Simulation summary

Ta4NbN5 [P-6m2] by r²SCAN -> lattice constant a 2.939 Å, lattice constant c 14.42 Å
trigonal Sc2GaInN4 [P3m1, #156] by r²SCAN -> lattice constant a 3.463 Å, lattice constant c 10.71 Å
InGaNAs, (11-20) film, about 7 Å thick (on the ordered crystal's own axes), with P for the outermost As by HSEsol -> calculated band gap 0.4 eV
α-lithium aluminate, (11-20) surface, 9.8 Å thick by SevenNet-0+D3(BJ) (machine-learned potential) -> surface energy 2.4 J/m2
La2BiO2 [I4/mmm] by LAK -> density of states within about 0.4 eV of the Fermi level 0.160 states/eV per atom
hexagonal La2O3 [P-3m1], (0001) surface, 18.5 Å film by PBE+D4 (remark: doubtful: it includes the strain energy of another functional's geometry) -> surface energy 0.9 J/m2
orthorhombic Sn3HfSi2Ge2O16 [Pmm2, #25] by PBEsol -> energy of formation -2.2 eV/atom
cubic tantalum carbide, Cl at the C position (Cl(C)), 1/16 substitution by WC (remark: doubtful: it includes the strain energy of another functional's geometry) -> substitution energy 2.8 eV
rhombohedral HfTiCN [R3m, #160], (11-20) surface, 7.8 Å thick by r2SCAN+SOC (remark: doubtful: it includes the strain energy of another functional's geometry) -> surface energy 3.3 J/m2
příbramite (copper antimony diselenide), (010) surface, 10.1 Å thick by HSE06 -> calculated smallest direct gap 1.602 eV
trigonal Ti6C5N [P-3m1, #164], Hf at the Ti position (Hf(Ti)) (site 3 of 3), 4.17% Hf doping by r²SCAN -> density of states within about 0.4 eV of the Fermi level 0.190 states/eV per atom
tetragonal ordered Sc0.5In0.5N [P4/mmm, #123] by PET-MAD-S 1.6 (machine-learned potential) (remark: without LO-TO splitting) -> top optical phonon 518 cm-1
rhombohedral Ta2AgLiO6 [R32, #155] by PBEsol (remark: doubtful) -> hole mass (harmonic mean over directions) 1.856 m_e
θ-Ga2Cu [P4/mmm, #123] by rSCAN (remark: doubtful: it includes the strain energy of another functional's geometry) -> energy of formation -0.1 eV/atom
tetragonal Zn2Ni2SbAs [P4mm, #99], neutral Sb vacancy defect (v(Sb)), 24-atom supercell by PBEsol -> density of states within about 0.4 eV of the Fermi level 0.473 states/eV per atom
hexagonal LiC6 [P6/mmm, #191], with -3% equibiaxial strain applied parallel to (0001) by PBEsol -> lattice constant a 4.180 Å, lattice constant c 3.653 Å; vs expt.: unstrained LiC6 (P6/mmm): a = 4.32, c = 3.7 Å (in situ neutron powder diffraction)